compound & space group & case & expt. & method & result \\
\hline
YBiO4 & I41/amd & - & - & LDA+U & min. optical phonon freq. at Γ (imag. as negative) -95.86 1/cm \\
Ga$_{3}$Sc$_{4}$BN$_{8}$ & P3m1, #156 & - & - & r²SCAN & computed smallest valence-to-conduction band gap at the same k-point 2.244 eV \\
C$_{18}$H$_{12}$N$_{2}$Te$_{2}$ & C2, #5 & - & - & GLLB-SC & electron effective mass 1.21 m0 \\
C$_{24}$H$_{14}$N$_{2}$O$_{2}$S$_{2}$ & P2$_{1}$/c, #14 & - & C24H14N2O2S2 (P21/c): optical gap 1.8 eV (film, UV-Vis absorption) & HSE06+D3 & computed smallest valence-to-conduction band gap at the same k-point 1.643 eV \\
SnCl3F3Si & C2/m & - & - & r2SCAN+D3(BJ) & volume 23.5 A^3/atom \\
BaCaZn$_{4}$As$_{4}$ & Cmmm, #65 & - & - & GGA-PBEsol & formation energy per atom -0.58 eV atom⁻¹ \\
CoPd2NiSi4 & Pm & - & - & LDA & formation energy per atom -0.58 eV atom⁻¹ \\
CuAl$_{6}$ & C2/m, #12 & - & - & SCAN+rVV10 & volume 15.2 A^3/atom \\
Na$_{2}$H$_{4}$AlO$_{4}$Cl & P4/nmm, #129 & - & - & GW (G0W0 from r2SCAN) & computed smallest valence-to-conduction band gap at the same k-point 7.813 eV \\
NbMo$_{2}$CrN$_{2}$ & P4mm, #99 & +1% (001) biaxial strain & - & GGA-PBEsol & D(E) averaged from about 0.2 eV below to about 0.2 eV above E$_{F}$ 0.404 states/eV per atom; spin polarization near the Fermi level 7.95 %; highest spin moment of any atom 2.074 μB; E$_{MAE}$ (easy axis > 0) 0.040 meV/atom; volumetric magnetocrystalline anisotropy K$_{mc}$ (positive for easy axis, negative for easy plane) 0.551 MJ/m³; m$_{L}$ (most magnetic element) -0.044 μB \\
Ti$_{6}$CSe$_{2}$ & C2/m, #12 & -2.4% (001) biaxial strain & - & SevenNet-l3i5 (machine-learned potential) & volume 15.1 A^3/atom \\
W3S2Se2Te2 & P3m1 & -1% biaxial strain in the (0001) plane & - & MACE-MPA-0+D3(BJ) (machine-learned potential) & volume 21.0 A^3/atom \\
Hf$_{3}$Br$_{2}$Cl$_{4}$ & P3m1, #156 & -2.25% (0001) biaxial strain & - & HSE06+D3 & strain component in the direction normal to (0001) 0.937 % \\
Hf$_{4}$C$_{3}$Se & Cmmm, #65 & - & - & rMS-RPBEl & D(E) averaged from about 0.2 eV below to about 0.2 eV above E$_{F}$ 0.242 states/eV per atom \\
Hf$_{2}$Nb$_{2}$Ge$_{3}$ & R-3m, #166 & - & - & GGA-PBEsol & formation energy per atom -0.35 eV atom⁻¹ \\
ordered Sn$_{0.5}$Ge$_{0.5}$ & P6$_{3}$/mmc, #194 & - & - & r²SCAN & formation energy per atom 0.30 eV atom⁻¹ \\